Simulation summary

[TASK] TiNi2 (space group Cmcm): computed band gap Eg = 0.00 eV
[DFT-LDA] CaLa2Se3 (space group P-3m1): atomic volume = 26.0 Å³ per atom
[hybrid DFT (HSE06)] MoZn8 (space group I4/mmm): DOS within ~0.2 eV of EF = 0.277 states/eV per atom
[DFT-LDA] BaCdOSe (space group P63mc), (0001) biaxial strain, ε = -0.75%: atomic volume = 23.5 Å³ per atom
[hybrid DFT (HSE06)] HgRhNiIn (space group F-43m): atomic volume = 15.9 Å³ per atom
[hybrid DFT (HSE06)] Mg4STe2Se (space group Pm): formation energy from the elements = -1.22 eV atom⁻¹
[DFT (PBEsol)] Na2RbPS4 (space group I-42m): effective mass of electrons = 0.72 m₀
[DFT-LDA] RuPd5 (space group P-62m): atomic volume = 14.0 Å³ per atom
[HSE06+D3] SO2 (space group P1), at 2 GPa: atomic volume = 16.2 Å³ per atom [experimental value: SO2 (Aea2) at ambient pressure: volume 18.45 Å³/atom (143 K, diffraction)]
[DFT (PBEsol)] InYCu4 (space group F-43m): formation energy from the elements = -0.30 eV atom⁻¹
[DFT-LDA] L10 TaIr: computed band gap Eg = 0.00 eV
[mBJ] Mg2AgGaSe4 (space group I-42m): effective mass of electrons = 0.24 m₀
[DFT (r2SCAN)] RhCu2In (space group P4/mmm), +2.4% uniaxial strain along [001]: cell length a = 3.769 Å, unit-cell edge length c = 4.030 Å, ρ = 9.999 g/cc, average nearest-neighbour interatomic distance = 2.665 Å, minimum first-shell distance around Cu = 2.665 Å, d_max from Cu to its first coordination shell = 2.759 Å
[DFT (r2SCAN)] ZrS2 (space group R-3m), (0001) biaxial strain, ε = +0.5%: computed band gap Eg = 1.26 eV [experimental value: unstrained ZrS2 (P-3m1): band gap 1.82 eV]
[MACE-MPA-0 (machine-learned potential)] Y2Pt3Cu (space group R-3m): lowest optical-branch frequency at the BZ center (negative for an imaginary mode) = 47.52 cm^-1
[vdW-DF-cx] LaIrH6 (space group R-3m), (11-20) biaxial strain, ε = +2.4%: atomic volume = 9.4 Å³ per atom